| Compound | Symmetry | System | Theory | V/N [Å3/atom] | observed |
|---|---|---|---|---|---|
| CrNbN | No. 129 | - | PBEsol | 11 | volume = 11.36 Å³/atom (diffraction) |
| Al2In2P3Sb | No. 8 | - | HSE06 | 25 | - |
| Co3NiGe3Si | No. 146 | biaxially strained by -2.4% in the (10-10) plane | r²SCAN+rVV10 | 11 | - |
| CrCu4Te3Se | No. 8 | - | PBEsol | 21 | - |
| C10H10Cl2HgN6O2 | No. 2 | under 3 GPa pressure | r²SCAN+rVV10 | 10 | C10H10Cl2HgN6O2 (P-1) at ambient pressure: volume = 11.54 Å³/atom (298 K, diffraction) |
| IrYGe2 | No. 63 | under 9 GPa pressure | PBEsol | 18 | - |
| GaAl3Se6 | No. 8 | biaxially strained by +3% in the (001) plane | PBEsol | 29 | - |
| In2AuAgTe4 | No. 82 | - | PET-OMat-S+D3(BJ) (machine-learned potential) | 33 | - |